DFT results

formula, space group, system, method, remark, result, expt.
C14H4S12, P-1, -, HSE06+D3(BJ), -, theoretical E_g^dir 2.031 eV, -
Br1 F2 Rb1, R-3m, -, RS-DDH, -, theoretical E_g^dir 7.322 eV, -
C4H12Br6O4Ta2, P-1, -1.5% (001) biaxial strain, DD-RSH-CAM, -, theoretical E_g^dir 5.072 eV, -
InSe (indium selenide), C2/m, -0.5% (100) biaxial strain, rVV10, doubtful: it relaxed to a cell whose proportions differ from the given one's by over 8%, theoretical E_g^dir 0.936 eV, "unstrained InSe (rhombohedral, R3m): smallest direct gap 1.35 eV"
Br1 C1 N1, R3m, -, HISS+SOC, -, theoretical E_g^dir 7.645 eV; harmonic mean of the directional hole effective masses 1.884 m_e, -
Ba1 Li2 O4 Si1, I-42m, +2% (100) biaxial strain, B3PW91, -, theoretical E_g^dir 6.655 eV; optical transition energy (median) 12.92 eV, -
CuBS2, P21, +0.75% uniaxial strain along [001], PBEsol+D3, -, theoretical E_g^dir 1.230 eV, "CuBS2 (I-42d): optical gap 3.61 eV (at an unstated temperature, by diffuse reflectance, on a powder)"
Cs2PbF2I4, I4/mmm, -, HSE06, -, theoretical E_g^dir 1.303 eV, -
MgSnZnSe3 (magnesium tin zinc selenide), P3m1, -, HSE06, doubtful, theoretical E_g^dir 1.134 eV, -
ordered BeHg0.5Zn0.5Se0.5Te1.5, Pmm2, -, B1WC, -, theoretical E_g^dir 2.081 eV, -
F6 K2 N1 Na1, Fm-3m, -, AK13, -, theoretical E_g^dir 3.437 eV, -
C3H9IPb, P21/m, -, HSE06+D3(BJ), -, theoretical E_g^dir 3.977 eV, -
Sn3WN6 (tin tungsten nitride), Cmc21, -, HSE06, -, theoretical E_g^dir 1.649 eV, -
CaMgTi2O6, Pmn21, -, HSE06, -, theoretical E_g^dir 4.084 eV, -
C22 F14, C2/m, -, HSE06+D3, -, theoretical E_g^dir 3.133 eV, "C22 F14 (P21/c): optical gap 1.78 eV (film, spectroscopic ellipsometry)"
Y2ZnSnO6, C2/m, at 2.5 GPa, r2SCAN, -, theoretical E_g^dir 3.418 eV, -